First-principles data

1. InGaSe2 (P6_3mc): PET-MAD-S 1.6+D3(BJ) (machine-learned potential) elastic constant C44 8.74 GPa
2. Fe4Co3Ni (P4/mmm): SevenNet-l3i5 (machine-learned potential) (remark: doubtful: it relaxed to a cell whose proportions differ from the given one's by over 8%) elastic constant C44 128.6 GPa
3. Zn5S2Te3 (R3m): Stillinger-Weber (force field) elastic constant C44 26.65 GPa
4. Cs2AgGaCl6 (P-3m1): MACE-MPA-0 (machine-learned potential) elastic constant C44 1.63 GPa, Poisson's ratio (Hill average) 0.344
5. Mo2Co2NiSi4 (P3m1): PET-OMat-S (machine-learned potential) elastic constant C44 35.76 GPa
6. ScInGa2O6 (P-3m1): SevenNet-l3i5 (machine-learned potential) elastic constant C44 93.05 GPa
7. In2S3 (R-3c): r²SCAN elastic constant C44 22.46 GPa, Poisson's ratio (Hill average) 0.351, longitudinal speed of sound in a polycrystal 4.970 km/s, transverse speed of sound in a polycrystal 2.384 km/s, elastic Debye temperature 283.5 K
8. Ni8TiGeSi6 (R3): SevenNet-0 (machine-learned potential) elastic constant C44 21.29 GPa, highest zone-centre vibration of the computed cell 391.1 cm⁻¹, energy of mixing from Ni4GeSi3 and Ni4TiSi3 in the R3 structure -12.93 meV/atom, Poisson's ratio (Hill average) 0.433, longitudinal speed of sound in a polycrystal 5.538 km/s, transverse speed of sound in a polycrystal 1.904 km/s
9. CsRbI2 (R-3m): MACE-MPA-0 (machine-learned potential) elastic constant C44 6.74 GPa
10. BaSrBiSb5 (P4/mmm): MACE-MPA-0 (machine-learned potential) elastic constant C44 10.26 GPa, highest zone-centre vibration of the computed cell 113.5 cm⁻¹, Poisson's ratio (Hill average) 0.398, longitudinal speed of sound in a polycrystal 2.846 km/s, transverse speed of sound in a polycrystal 1.174 km/s, elastic Debye temperature 125.8 K
11. hexagonal InN: GGA-PBE (remark: doubtful) elastic constant C44 45.01 GPa, Poisson's ratio (Hill average) 0.317, longitudinal speed of sound in a polycrystal 5.337 km/s, transverse speed of sound in a polycrystal 2.765 km/s, elastic Debye temperature 365.2 K; vs measured: Debye temperature 674 K (300 K); InN (P63mc): C44 55 GPa (film, grazing-incidence inelastic x-ray scattering)
12. Sr2SnTiO6 (P4/mmm): GGA-PBEsol elastic constant C44 95.24 GPa
13. TiNbRu2 (P4/mmm): PET-OMat-S (machine-learned potential) elastic constant C44 83.64 GPa
14. Na2TaNbO6 (R3): SevenNet-0 (machine-learned potential) elastic constant C44 40.34 GPa, highest zone-centre vibration of the computed cell 899.3 cm⁻¹, Poisson's ratio (Hill average) 0.300, longitudinal speed of sound in a polycrystal 5.675 km/s, transverse speed of sound in a polycrystal 3.035 km/s, elastic Debye temperature 436.1 K
15. Sc2InAlN4 (P3m1): PET-OMAD-S+D3(BJ) (machine-learned potential) elastic constant C44 50.11 GPa, Poisson's ratio (Hill average) 0.371, longitudinal speed of sound in a polycrystal 6.707 km/s, transverse speed of sound in a polycrystal 3.041 km/s, elastic Debye temperature 431.9 K
16. SnSi2Ge3 (P3m1): GGA-PBEsol elastic constant C44 39.85 GPa